| Crystal | Symmetry | System | Functional | Average volume per atom [Å3/atom] | experimental value |
|---|---|---|---|---|---|
| Ba3Lu4O9 | R32 | +1% biaxial strain in the (0001) plane | r²SCAN | 16 | unstrained Ba3Lu4O9 (R3): volume = 16.24 Å³/atom (diffraction) |
| CoRuCaSi₂ | I4̄m2 | - | r²SCAN | 16 | - |
| Pb₂Hf | Cmcm | - | r²SCAN | 25 | - |
| Zr₂Pd | I4/mcm | - | PET-MAD-S 1.6 (machine-learned potential) | 20 | Zr2Pd (I4/mmm): volume = 19.87 Å³/atom (diffraction) |
| LaBiRuAlO6 | R3 | at 3 GPa | SevenNet-0 (machine-learned potential) | 12 | - |
| AgZn₃Ba₂ | R3̄m | - | GGA-PBEsol | 24 | - |
| ZnSiN2 | I-42d | - | MS0 | 10 | - |
| HgZn2SSe2 | Imm2 | - | HISS | 24 | - |
| YScPdZn | Amm2 | - | r²SCAN | 21 | - |
| Hg₂Zn₄Se₄TeS | Cm | - | GGA-PBEsol | 25 | - |
| CuZn₃ | P6₃/mmc | - | GGA-PBEsol | 13 | - |
| Cu₄Sc₂Mg₂B | I4/mmm | - | r2SCAN+SOC | 15 | - |
| ZnIr₃ | P4/mmm | - | SevenNet-l3i5 (machine-learned potential) | 15 | - |
| Mg₂Zn | I4/mcm | - | r²SCAN | 19 | - |
| YInSc₂N₄ | P4mm | - | r²SCAN | 13 | - |
| AuAg3 | I4/mmm | - | r2SCAN+D3(BJ) | 17 | - |